Calculated properties

* Mn₄Fe₃ZnC₂ [P4/mmm, tetragonal]: r²SCAN volume 11.9 A^3/atom
* NaCo2B2 [I4/mmm]: r²SCAN volume 12.7 A^3/atom
* NaZnP [P6₃/mmc, hexagonal]: r²SCAN volume 19.9 A^3/atom
* ZnHfO3 [R3c]: HSE06 volume 11.6 A^3/atom
* marcasite iron ditelluride: r2SCAN+rVV10 volume 20.9 A^3/atom [experiment: volume 21.44 Å³/atom (diffraction)]
* ScMnSi [P6̄2m, hexagonal], no spin: r²SCAN volume 14.7 A^3/atom
* ZrMoI₇ [C2/m, monoclinic]: r2SCAN+rVV10 volume 39.9 A^3/atom
* CuPdO₂ [Pmmm, orthorhombic]: r²SCAN volume 11.7 A^3/atom
* Li₅Ni₂NbO₈ [Pc, monoclinic]: r²SCAN volume 8.8 A^3/atom
* ZnW₂O₆ [P4₂/mnm, tetragonal]: r²SCAN volume 10.9 A^3/atom
* Cs2RuH6Te [Imm2]: r²SCAN volume 19.9 A^3/atom
* BeAl₂S₄ [Pnma, orthorhombic]: r2SCANh volume 18.8 A^3/atom
* Ba₂PbTeO₆ [R3̄, rhombohedral]: GGA-PBEsol volume 16.0 A^3/atom
* NaSn₂IrS₆ [C2/m, monoclinic]: GGA-PBE volume 24.9 A^3/atom
* Mo₃S₂Cl₆ [Cm, monoclinic]: GGA-PBEsol volume 22.2 A^3/atom
* Na2Cu2IrO6 [C2/m]: r²SCAN volume 11.4 A^3/atom
* KPtAs [P2₁3, cubic]: r²SCAN volume 24.9 A^3/atom
* KMnCrCl₆ [P312, trigonal]: GGA-PBE volume 27.8 A^3/atom
* Re4Pt5Pb [Cmmm]: GGA-PBE volume 16.2 A^3/atom
* rubidium ferrite (RbFeO₂) [I4̄2d, tetragonal]: HSE06 volume 17.1 A^3/atom [experiment: RbFeO2 (Pbca): volume 16.86 Å³/atom (298 K, diffraction)]
* CoRuBr₆ [C2, monoclinic]: r2SCAN+U+rVV10 volume 26.7 A^3/atom
* Lu₃RhPd₂Ga₃ [P6̄2m, hexagonal]: r²SCAN volume 18.4 A^3/atom
* alpha-manganese sulfate: r2SCAN+rVV10 volume 11.8 A^3/atom [experiment: volume 12.09 Å³/atom (diffraction)]
* Sr₂CrWO₆ [I4/mmm, tetragonal]: r2SCAN+U volume 12.2 A^3/atom
* LiBaBi [P6₃/mmc, hexagonal]: GGA-PBE volume 33.8 A^3/atom
* LuRh₆SbAs₃ [P6̄m2, hexagonal]: r²SCAN volume 16.1 A^3/atom
* Fe₂GaO₄ [Imma, orthorhombic]: r2SCAN+U volume 10.6 A^3/atom
* K₂AgCoF₆ [Fm3̄m, cubic]: r²SCAN volume 14.5 A^3/atom
* KLaCo₂O₅ [P4/mmm, tetragonal]: r2SCAN+U+rVV10 volume 12.9 A^3/atom
* Mn₃Sb₂S₆ [C2, monoclinic]: r2SCAN+rVV10 volume 22.7 A^3/atom
* Sr₂RhSi₃ [P6/mmm, hexagonal]: r²SCAN volume 22.9 A^3/atom
* Ta₃Tc [Fm3̄m, cubic]: r2SCAN+rVV10 volume 16.7 A^3/atom